DFT results

With LDA, we obtain for InSnTe3 [P-31m] a density of states within about 0.2 eV of the Fermi energy of 0.109 states/eV per atom, a G_Hill of 10.96 GPa, a Young's modulus (Voigt–Reuss–Hill average) of 28.82 GPa, an elastic modulus C11 of 69.81 GPa, an elastic modulus C12 of 24.34 GPa and an elastic modulus C13 of 11.67 GPa.

With r2SCAN, we obtain for rock-salt gallium monotelluride (+4.5% shear deformation between [001] and [110]) (remark: without LO-TO splitting) a top zone-centre optical mode of 80 cm-1. In experiments on unstrained GaTe (monoclinic layered, C2/m), the highest zone-centre phonon is 283 cm⁻¹ (single crystal, 300 K, micro-Raman).

Calculations on Hf2RhAl3 [R-3m] with r2SCAN yield a volume per atom of 17 Å3/atom.

Calculations on tetragonal zirconium(IV) oxide (uniaxially strained by +2% along [001]) with LDA yield a theoretical energy gap of 4.0 eV. In experiments on unstrained ZrO2 (tetragonal, P42/nmc), the band gap is 5.8 eV.

Calculations on Ba2CuAgGe6 [Amm2] with PBEsol yield a density of states within about 0.2 eV of the Fermi energy of 0.230 states/eV per atom.

With PBEsol, we obtain for TlLiCd3O4 [Cm] a theoretical direct gap Eg,dir of 1.225 eV.

Calculations on HfPbSe3Te [P3m1] with rVV10 yield a volume per atom of 29 Å3/atom.

With PET-OMat-S (machine-learned potential), we obtain for Ti2GaN [R-3m] (+0.75% shear deformation between [1-100] and [0001]) a strain energy per atom of 0.216 meV atom⁻¹ and a tangential stress of 0.663 GPa.

With PET-OMAD-S (machine-learned potential), we obtain for Rh2PdAuNi4Ge4 [I4mm] (biaxial ε∥ = +1.6%, (001) plane) (remark: without LO-TO splitting) a top zone-centre optical mode of 307 cm-1.

Calculations on beta-tellurium(VI) oxide with HSE06 yield a theoretical energy gap of 2.9 eV. In experiments on it, the optical gap is 3.1 eV (at an unstated temperature, by diffuse reflectance).

With r2SCAN, we obtain for BaSb2O6 [P4/mmm] (+2% biaxial strain in the (001) plane) a theoretical energy gap of 0.0 eV.

With PBEsol, we obtain for ordered InP0.25Sb0.75 [P3m1] a bulk modulus of 46 GPa.

With SCAN0, we obtain for magnesium aluminium oxide spinel (biaxial ε∥ = -2.4%, (111) plane) a theoretical direct gap Eg,dir of 8.668 eV.

With TASK, we obtain for diamond (carbon) (+1.5% shear deformation between [110] and [001]) a theoretical direct gap Eg,dir of 5.516 eV. In experiments on unstrained C (diamond, Fd-3m), the smallest direct gap is 7.4 eV (single crystal, 300 K, type IIa, optical).

With PET-OMat-S (machine-learned potential), we obtain for ordered Mg0.5Hg0.25Zn0.25S [P3m1] a lowest Γ-point phonon frequency excluding acoustic modes (imaginary reported as negative) of 31.92 cm-1, an average lattice thermal conductivity at 300 K of 3.583 W m-1 K-1, a lattice thermal conductivity κ⊥ (normal to c) at 300 K of 4.550 W m-1 K-1, a c-axis κ_lat at 300 K of 1.649 W m-1 K-1 and a mean κ_lat of the monoisotopic crystal at T = 300 K of 3.663 W m-1 K-1.

With LDA, we obtain for sodium yttrium oxide [P6_3/mmc] (uniaxially strained by +2% along [11-20]) (remark: without LO-TO splitting) a top zone-centre optical mode of 525 cm-1.

Calculations on RaSnCl6 [R-3] with PBEsol yield a formation energy from the elements of -1.6 eV atom⁻¹.

Calculations on SeAsPO6F2 [P3] with LDA yield a volume per atom of 13 Å3/atom.

Calculations on lanthanum diselenide [Immm] (biaxial ε∥ = +2.25%, (010) plane) with PBEsol yield a lowest Γ-point phonon frequency excluding acoustic modes (imaginary reported as negative) of -38.89 cm-1.

With LDA, we obtain for Ca2C [Fm-3m] (remark: without LO-TO splitting) a top zone-centre optical mode of 241 cm-1.

With PBEsol, we obtain for TiSi3C4 [Amm2] (biaxial ε∥ = +1%, (001) plane) a theoretical energy gap of 1.4 eV.

With r2SCAN, we obtain for bcc aluminium (remark: doubtful) a Fermi-surface average of vF of 16.40 10⁵ m/s.

Calculations on Sb2Se2Te [R3m] (-2% uniaxial strain along [0001]) with HSE06+D3(BJ) yield a theoretical direct gap Eg,dir of 0.364 eV, a strain energy per atom of 1.579 meV atom⁻¹ and a uniaxial normal stress (compression negative) of -0.962 GPa.

With r2SCAN, we obtain for LiSr2NS [P4/mmm] a strong-absorption onset (α = 10 μm⁻¹) of 2.587 eV, a reflectance at 589 nm of 19.91 %, a refractive index n (λ = 589 nm) of 2.603, an optical constant k at λ = 589 nm of 0.140, a refractive index n (λ = 193 nm) of 2.072 and an optical constant k at λ = 193 nm of 1.171.

With PBEsol, we obtain for ScAlN2 [I41/amd] (+0.75% biaxial strain in the (001) plane) a volume per atom of 10 Å3/atom.

Calculations on Hf2CS [R-3m] with PET-MAD-S 1.6 (machine-learned potential) yield a formation energy from the elements of -1.5 eV atom⁻¹.

With PET-OMat-S (machine-learned potential), we obtain for ordered Ge0.5Si0.5O2 [Cmmm] a volume per atom of 9 Å3/atom.

Calculations on RbCuO2 [Cmcm] (lattice fixed to that of CsCuO2) with PBEsol yield a theoretical energy gap of 0.9 eV.

Calculations on Ga2AlP3 [I-4m2] (-0.75% biaxial strain in the (001) plane) with TM yield a volume per atom of 20 Å3/atom.

Calculations on Ca2Si [Fm-3m] with HSE06 yield a volume per atom of 31 Å3/atom.

Calculations on LaGaSe2 [P21] (+2% biaxial strain in the (001) plane) with MACE-MPA-0 (machine-learned potential) yield a strain energy per atom of 6.797 meV atom⁻¹ and an average in-plane stress (σxx + σyy)/2 (tensile > 0) of 2.069 GPa.

With PBEsol, we obtain for CaGeTe2 [R-3m] a formation energy from the elements of -0.8 eV atom⁻¹.